HSE06+D3 gives Pb3SI3Br (P21/m, #11) a ΔE_f of -0.73 eV per atom.
r2SCAN+rVV10 predicts that La2ReO5CN (Pm, #6) has a D_calc of 6.71 g/cm^3, an energy above the convex hull of competing phases of 347 meV per atom and a cohesive energy per atom of 6.47 eV per atom.
r²SCAN predicts that MgCrO4 (Cmcm) has a dominant Raman peak position (shifts > 50 cm⁻¹) of 985 cm⁻¹, a differential Raman cross-section per unit volume of the most intense peak above 50 cm⁻¹ of 316.7 10⁻⁹ per cm and steradian, a Raman efficiency summed over all non-longitudinal modes above 50 cm⁻¹ of 1203.7 10⁻⁹ per cm and steradian, an integrated intensity of the strongest Raman peak relative to the total above 50 cm⁻¹ (LO modes excluded) of 26 % and a highest zone-centre vibrational wavenumber excluding the longitudinal-optical (LO) shift of 1015 cm⁻¹.
r²SCAN gives InRhLi2 (F-43m, #216) an Allen-Dynes logarithmic average frequency ω_ln calculated with the r2SCAN functional of 13.6 meV, an electron–phonon coupling constant times mean square phonon energy in r2SCAN of 138 meV² and a thermodynamic critical field H_c at 0 K of 0 mT.
r²SCAN predicts that ReLaN3 (R-3c, #167) has a D_calc of 9.96 g/cm^3, a cohesive energy per atom of 6.11 eV per atom and a N(E_F) of 0.21 per eV per atom.
GGA-PBEsol gives ordered Ag3Cd0.5Zn0.5 (Fm-3m, #225) a net spin moment of 0.00 μB/atom.
r²SCAN gives OsCu2Be3 (P4/mmm) a net spin moment of 0.00 μB/atom.
r2SCAN+rVV10 predicts that GaPd2 (Pnma, #62) has a charge-current spin polarization P_j (majority spin positive) of 0.0 %, a root-mean-square Fermi speed ⟨v_F²⟩^(1/2) of 5.56 10⁵ m/s, a min. plasma freq. over all directions of 3.47 eV, a bulk resistivity times mean free path, ρ_0λ of 13.2 10⁻¹⁶ Ω m², a (ρλ)_min (best transport axis) of 10.8 10⁻¹⁶ Ω m² and a ρλ figure of merit along the least favorable axis of 22.5 10⁻¹⁶ Ω m².
r2SCAN+rVV10 gives PtPrSb (P63mc, #186) a ΔE_f of -1.25 eV per atom.
a calculation of effective masses (r2SCAN on HSE06's structure, without spin-orbit coupling) gives WPbBa2O6 (Fm-3m, #225) a lowest hole effective mass in any crystal direction of 0.37 mₑ, a maximum eigenvalue of the hole effective-mass tensor of 0.37 mₑ, an energy separation to the next band at the valence band maximum of 1.96 eV, a minimum energy separation to the next conduction band for states near the CBM of 0.65 eV and a minimum energy spacing between the highest and second-highest valence bands near the band edge of 1.84 eV.
r2SCAN+U predicts that Co2NiSrO6 (P-31m, #162) has a net spin moment of 0.00 μB/atom.
r²SCAN gives TiZn2ON2 (Cmc21, #36) a net spin moment of 0.00 μB/atom.
r²SCAN gives Rh6SrSiSb3 (P-6m2, #187) a net spin moment of 0.00 μB/atom.
r2SCAN+rVV10 gives PbLa2S4 (Pnma) a ΔE_f of -1.93 eV per atom.
r²SCAN predicts that LaIr2GeSi (I4mm) has an intrinsic resistivity at 300 K of 17.4 μΩ cm.
r2SCAN+rVV10 gives KAuSe (Pmma) a V/N of 30.8 A^3/atom. When KAuSe (Cmcm) is measured, the volume is 29.27 Å³/atom (diffraction).